DFT results

r2SCAN+rVV10 gives InSi2Sb (space group P41212) a net magnetization of 0.00 Bohr magnetons per atom. r2SCAN+U predicts that Zn4NiO5 (space group R3m) has a net magnetization of 0.00 Bohr magnetons per atom. r2SCAN predicts that FeGa2Ge (space group Cmcm) has a net magnetization of 0.00 Bohr magnetons per atom. r2SCAN+rVV10 predicts that Mn3ZrS5 (space group Cmcm) has a net magnetization of 0.00 Bohr magnetons per atom. r2SCAN+rVV10 predicts that MnWSiS6 (space group P1) has a net magnetization of 0.00 Bohr magnetons per atom. r2SCAN+U predicts that cuprous ferrite (CuFeO2) (space group I213) has a net magnetization of 0.00 Bohr magnetons per atom. When CuFeO2 (delafossite, rhombohedral, R-3m) is measured, the saturation moment per atom is 1.25 μB (powder, in a saturating field, 8 K, pulsed-field magnetization). r2SCAN+U predicts that Sr2YMnO5 (space group P-421m) (remark: the magnetic order is undecided) has a net magnetization of 0.44 Bohr magnetons per atom. r2SCAN+U+rVV10 predicts that ZrV2O5 (space group Cmcm) has a net magnetization of 0.00 Bohr magnetons per atom.